Simulation summary

| compound | symmetry | system | experiment | theory | result |
|---|---|---|---|---|---|
| rutile WO2 | P42/mnm | - | WO2 (P21/c): volume = 11.09 Å³/atom (diffraction) | r2SCAN | volume per atom 11.1 A^3/atom |
| Be2ClN2Y | P-6m2 | -0.8% isotropic strain within the (0001) plane | - | PBE | strain perpendicular to the (0001) plane 0.085 % |